{"compound": "dolomite-type CdMgC2O6", "space_group": "R-3", "method": "hybrid DFT (HSE06)", "calculated minimum direct band gap [eV]": 6.531}
{"compound": "BaLuO6I", "space_group": "P312, No. 149", "method": "TASK", "calculated minimum direct band gap [eV]": 3.585}
{"compound": "ZnGa2O4 spinel", "system": "-0.8% uniaxial strain along [001]", "method": "RS-DDH", "calculated minimum direct band gap [eV]": 5.161}
{"compound": "Y3InAlN5", "space_group": "R3m", "method": "revTPSS", "calculated minimum direct band gap [eV]": 1.437}
{"compound": "C6H10N22O4", "space_group": "P-1", "system": "at 3 GPa", "method": "TASK", "calculated minimum direct band gap [eV]": 3.128}
{"compound": "ordered Hg0.25Cd0.75S", "space_group": "R3m, No. 160", "system": "on the lattice of HgZn3S4", "method": "hybrid DFT (HSE06)", "calculated minimum direct band gap [eV]": 1.891}
{"compound": "BeZnSe2", "space_group": "Cm, No. 8", "system": "+1.6% uniaxial strain along [010]", "method": "r²SCAN0", "calculated minimum direct band gap [eV]": 4.515}
{"compound": "ordered Sn0.625Ge0.375O", "space_group": "P4mm, No. 99", "system": "P4mm order with 50% unlike pairs", "method": "r²SCAN+rVV10", "calculated minimum direct band gap [eV]": 1.616}
{"compound": "ordered In0.2Sc0.8N", "space_group": "I4/m, No. 87", "system": "+1.5% biaxial strain in the (001) plane", "method": "PBE0", "calculated minimum direct band gap [eV]": 3.295}
{"compound": "AgCd2GaSe4", "space_group": "Cm, No. 8", "system": "+2% biaxial strain in the (010) plane", "experimental value": "unstrained AgCd2GaSe4 (Pmn21): band gap 1.7 eV (293 K, optical absorption edge)", "method": "hybrid DFT (HSE06)", "calculated minimum direct band gap [eV]": 0.570}
{"compound": "W2TiS5Te", "space_group": "Cm, No. 8", "system": "+1% biaxial strain in the (001) plane, other dimensions held", "method": "r²SCAN+D3(BJ)", "calculated minimum direct band gap [eV]": 0.447}
{"compound": "brookite TiO2", "system": "+1.5% uniaxial strain along [100]", "experimental value": "unstrained TiO2 (brookite, Pbca): band gap 3.2 eV (approximate)", "method": "hybrid DFT (HSE06)", "calculated minimum direct band gap [eV]": 3.763}